DFT results

Within PW91, galena (PbS) (uniaxial strain ∥ [001]: +2.4%) is found to have a hole effective mass mh* harmonically averaged over directions of 0.146 mₑ. Measurements on unstrained PbS (halite, Fm-3m) find a hole mass of 0.1 m_e (density-of-states). Within DFT-PBE, Ga2O3 (P-3m1) is found to have a calculated density of 5.301 g cm⁻³, an average nearest-neighbour interatomic distance of 1.969 Å, a unit-cell parameter a of 3.031 Å, a unit cell dimension c of 7.383 Å and an average Ga-site bond length (7 nearest neighbors) of 2.212 Å. Experiment gives Ga2O3 (α, R-3c) a density of 6.44 g/cm³ (X-ray density). Within SevenNet-l3i5 (machine-learned potential), LiSi (Fd-3m) is found to have a cell volume per atom of 15 Å^3/atom. Measurements on LiSi (I41/a) find a volume of 15.70 Å³/atom (293 K, diffraction). ordered Mg0.5Zn0.5Ir2O4 (F-43m) was studied in HSE06@PBE, where its theoretical minimum vertical band gap equals 2.298 eV. LiIrAl2 (Fm-3m) was studied in DFT-PBEsol, where its K0 equals 145 GPa. Within DFT-PBEsol, ordered ZnS0.5Se0.5 (Cm) is found to have an electron effective mass m* of 0.13 mₑ. Within PET-OMat-S (machine-learned potential), WSiC2 (P3m1) is found to have a softest optical mode frequency at q = 0 (negative if unstable) of 44.97 cm⁻¹. Within DFT-PBEsol, Mn5Si3 (P63/mcm) (-3% biaxial strain in the (0001) plane) is found to have a unit-cell parameter a of 6.463 Å, a unit cell dimension c of 4.638 Å, a calculated density of 7.106 g cm⁻³, an average nearest-neighbour interatomic distance of 2.248 Å, a d_min(Si–first shell) of 2.232 Å and a largest Si–ligand distance in the first coordination shell of 2.677 Å. When unstrained Mn5Si3 (P63/mcm) is measured, a = 6.913, c = 4.817 Å (300 K, time-of-flight neutron powder diffraction). When unstrained Mn5Si3 (hexagonal, P63/mcm) is measured, the density is 6.02 g/cm³ (theoretical density). ordered Sn0.5Ge0.5Sb2Te4 (Cm) was studied in DFT-PBE, where its E_form equals -0.1 eV atom⁻¹. Within DFT-PBE, ordered Mg0.5Zn0.5O (P-4m2) (+1% biaxial strain parallel to (001)) is found to have a unit-cell parameter a of 3.316 Å, a unit cell dimension c of 4.479 Å, a calculated density of 4.103 g cm⁻³, an average nearest-neighbour interatomic distance of 1.996 Å, a d_min(O–first shell) of 1.991 Å and a largest O–ligand distance in the first coordination shell of 2.010 Å. AlBN2 (Amm2) was studied in PBE+D3(BJ), where its cell volume per atom equals 11 Å^3/atom. Within DFT-PBEsol, CuCrO2 (C2/m) (-0.5% biaxial strain parallel to (001)) is found to have a largest Cr–ligand distance in the first coordination shell of 1.969 Å and an out-of-plane strain ε⊥ for the (001) orientation of 0.307 %. Within DFT-r2SCAN, 33R-SiC (uniaxial strain ∥ [11-20]: +1.5%) is found to have a ΔE vs. the undeformed cell of 3.477 meV/atom and a uniaxial stress σ (positive in tension) of 7.209 GPa. TiO2 (Pnma) (+3% biaxial strain parallel to (001)) was studied in Buckingham (force field) (remark: doubtful: it relaxed to a cell whose proportions differ from the given one's by over 8%), where its ΔE vs. the undeformed cell equals 10.96 meV/atom and its half-trace of the in-plane stress tensor (compression negative) equals 3.412 GPa. Within DFT-PBEsol, Ni6Ge2P (P-62m) (external pressure of 2 GPa) is found to have a volume change of -0.971 %. Within DFT-PBEsol, Mg2ZnO3 (Immm) (remark: doubtful: it includes the strain energy of another functional's geometry) is found to have an E_form of -2.4 eV atom⁻¹. Within Stillinger-Weber (force field), ordered CdS0.4Se0.4Te0.2 (I-4m2) (remark: without LO-TO splitting) is found to have a highest Γ-point phonon frequency of 373 cm⁻¹. SnPbSSe (Pm) (uniaxial strain ∥ [010]: -1.5%) was studied in rev-vdW-DF2, where its electron effective mass m* equals 0.17 mₑ. Within DFT-PBE, ordered ZnS0.75Te0.25 (Cm) (external pressure of 6 GPa) is found to have an electron effective mass m* of 0.17 mₑ. Within revPBE, Ta2O5 (Pmmn) (uniaxial strain ∥ [001]: -1.5%) is found to have a hole effective mass mh* harmonically averaged over directions of 2.027 mₑ. Within DFT-r2SCAN, AlSnTe2 (P4/mmm) (constrained to the InSnTe2 lattice) (remark: without LO-TO splitting) is found to have a highest Γ-point phonon frequency of 76 cm⁻¹. Within DFT-r2SCAN, Y2STe2 (P-6m2) is found to have an E_form of -1.8 eV atom⁻¹. ordered Na0.5Li0.5TaO2 (P-3m1) was studied in PET-MAD-S 1.6 (machine-learned potential), where its stiffness matrix element C44 equals 71.44 GPa, its VRH Poisson's ratio equals 0.206, its speed of sound (longitudinal, polycrystalline) equals 5.561 km/s, its polycrystalline transverse sound velocity equals 3.384 km/s and its θD^el equals 513.7 K. Ga2PAs (Pmn21) (-1% biaxial strain in the (001) plane) was studied in mBJ (remark: doubtful: the k-points may have missed a band edge, or a crossing of bands), where its electron effective mass m* equals 0.22 mₑ.